DFT results

ordered AgCl0.75Br0.25 (space group I-42m), Te atom occupying a Cl lattice site (site 2 of 2), 1 in 12
functional: BLYP+D3(BJ)
calculated widest gap near the Fermi level: 1.059 eV
calculated gap between filled and empty levels: 0.000 eV

Rb2HgGeSe4 (space group I-4)
functional: DFT (PBEsol)
calculated widest gap near the Fermi level: 1.049 eV
calculated gap between filled and empty levels: 1.049 eV

ordered GeSe0.5Te0.5, 2D sheet, under +0.75% of biaxial strain in its plane
functional: vdW-DF-cx
calculated widest gap near the Fermi level: 0.671 eV
calculated gap between filled and empty levels: 0.671 eV

Ca2NiN2 (space group I4/mmm), In atom occupying a Ni lattice site, 1 in 6
functional: HSE06 hybrid DFT
remark: doubtful
calculated widest gap near the Fermi level: 0.708 eV
net spin moment of the cell: 1 μB

TiSi4C5 (space group Cm), neutral Si vacancy (site 4 of 4), 30-atom cell
functional: r2SCAN meta-GGA
calculated widest gap near the Fermi level: 0.443 eV
calculated gap between filled and empty levels: 0.000 eV

Mg2ZnSn5O8 (space group Pmm2), In atom occupying a Mg lattice site (site 2 of 2), 1 in 4
functional: B3PW91
calculated widest gap near the Fermi level: 1.404 eV
calculated gap between filled and empty levels: 0.000 eV

Mg2In3GaO8 (space group R-3m)
functional: DSH
calculated widest gap near the Fermi level: 5.067 eV
calculated gap between filled and empty levels: 5.067 eV

BiO2 (space group C2/c)
functional: sX-LDA
calculated widest gap near the Fermi level: 2.161 eV
calculated gap between filled and empty levels: 2.161 eV
measured: band gap = 2.0 eV (powder)